First-principles data

r2SCAN+rVV10 gives ordered Sn0.5Ge0.5Se0.75Te0.25 (space group Pm) a mean atomic volume of 27 A^3/atom.

PET-OMat-S (machine-learned potential) gives B4P2AsSb (space group P-4m2) (remark: without LO-TO splitting) a top zone-centre optical mode of 729 cm-1.

PET-MAD-S 1.6+D3(BJ) (machine-learned potential) predicts that ordered InAs0.6Sb0.4 (space group R3m) has an incompressibility of 51 GPa.

As measured, unstrained ZrC (Fm-3m) has a volume of 12.98 Å³/atom (298 K, diffraction). CHGNet 0.3.0 (machine-learned potential) predicts that cubic ZrC (+2% uniaxial strain along [111]) has a mean atomic volume of 13 A^3/atom.

optB88-vdW predicts that Li2TeI6 (space group R-3) has a mean atomic volume of 36 A^3/atom.

r2SCAN+D3(BJ) predicts that Nb3SeTe8 (space group C2/m) (+1.12% shear strain between [100] and [010]) (remark: without LO-TO splitting) has a top zone-centre optical mode of 241 cm-1.

HSE06 predicts that ZnCd2S2Se (space group P1) has a computed direct band gap of 1.596 eV.

SG4 gives Mg2LiInSe4 (space group Cm) a mean atomic volume of 26 A^3/atom.

PET-OMat-S (machine-learned potential) predicts that hexagonal Pd2Ge (space group P-62m) (-2% biaxial strain in the (0001) plane) has a mean atomic volume of 15 A^3/atom.

r2SCAN gives Al3As2Sb (space group P3m1) a hole eff. mass (directional harmonic avg.) of 0.257 m_0.

PBEsol gives CuBOSe (space group Cc) an average of the 2 shortest interatomic distances from the O site of 1.402 angstrom.

optB88-vdW predicts that Zr3SnSTe7 (space group P3m1) (-1.2% biaxial strain in the (0001) plane) has an average DOS within approximately ±0.4 eV of the Fermi level of 0.350 states/eV per atom.

HSE06 predicts that Al3P2As (space group I-4m2) (+1.5% biaxial strain in the (001) plane) has a computed E_gap of 2.1 eV.

HSE06 gives VTiTaO6 (space group P42nm) (remark: doubtful) an electron effective mass of 2.32 m_0.

BEEF-vdW gives GaAt3 (space group C2/m) a mean atomic volume of 45 A^3/atom.

PBEsol gives Mn2Fe3 (space group C2/m) an a-axis length of 11.45 angstrom, a lattice constant b of 3.960 angstrom, a cell parameter along the c axis of 2.379 angstrom, a density of 8.620 g/cm3, a nearest-neighbor distance averaged over all atoms of 2.367 angstrom and a ∠(a, c) of the conventional cell of 97.83 °.

SevenNet-l3i5+D3(BJ) (machine-learned potential) predicts that LaFBrI (space group R3m) has an incompressibility of 24 GPa.

HSE06 gives RhZr2Mg (space group P4mm) (remark: without LO-TO splitting) a top zone-centre optical mode of 285 cm-1.

rVV10 predicts that ordered GaI0.5Br0.5 (space group C2/m) has an a-axis length of 9.014 angstrom, a lattice constant b of 4.696 angstrom, a cell parameter along the c axis of 13.76 angstrom, a density of 4.089 g/cm3, a nearest-neighbor distance averaged over all atoms of 2.606 angstrom and a ∠(a, c) of the conventional cell of 105.0 °.

PET-MAD-S 1.6+D3(BJ) (machine-learned potential) predicts that ordered Cd0.8Mg0.2Se0.4Te0.6 (space group R3m) (remark: without LO-TO splitting) has a top zone-centre optical mode of 308 cm-1.

HSE06 gives Al3PAsSb (space group C222) (-3% uniaxial strain along [010]) a computed E_gap of 1.6 eV.

TM predicts that PdMoNbZr (space group F-43m) has an average DOS within approximately ±0.2 eV of the Fermi level of 0.823 states/eV per atom and an average Fermi velocity of 3.603 10⁵ m/s.

PBEsol gives orthorhombic tridymite (SiO2) (space group C2221) (-1% biaxial strain in the (100) plane) a min. optical phonon freq. at Γ (imag. as negative) of 47.65 cm-1.

PBEsol gives HgSb2Se2Cl2 (space group C2/m) (+2.4% biaxial strain in the (001) plane) an E_strain of 4.154 meV atom⁻¹ and a mean biaxial stress (tension positive) of 0.966 GPa.

MACE-MPA-0 (machine-learned potential) gives ordered Ba0.2Sr0.2Ca0.6Te (space group Cm) a mean atomic volume of 36 A^3/atom.

HSEsol gives Ti6ZnSn (space group Pm-3) a min. optical phonon freq. at Γ (imag. as negative) of 121.9 cm-1.

PBEsol gives Ca2BaI2Br4 (space group C2) a formation energy per atom of -2.1 eV per atom.

PBEsol gives chalcopyrite ZnGeP2 (space group I-42d) (-1% biaxial strain in the (110) plane) an E_strain of 2.246 meV atom⁻¹ and a mean biaxial stress (tension positive) of -1.845 GPa.

TM predicts that alpha-Ti (space group P63/mmc) (+1.5% shear strain between [11-20] and [1-100]) has an average DOS within approximately ±0.2 eV of the Fermi level of 1.039 states/eV per atom, an average Fermi velocity of 2.856 10⁵ m/s, an E_strain of 0.905 meV atom⁻¹ and a τ of 0.789 GPa.

r2SCAN predicts that Cu2BaO2 (space group I41/amd) (+3% shear strain between [100] and [001]) (remark: without LO-TO splitting) has a top zone-centre optical mode of 613 cm-1.

In the lab, unstrained GaSe (R3m) shows a band gap of 2.1 eV (Photoluminescence). HSE06+D3 predicts that γ-GaSe (+1.6% uniaxial strain along [1-100]) has a computed direct band gap of 1.748 eV.

rVV10 predicts that LiTi2 (space group I4/mmm) (on the lattice of Ti2Ag) has an average DOS within approximately ±0.2 eV of the Fermi level of 0.823 states/eV per atom and an average Fermi velocity of 2.876 10⁵ m/s.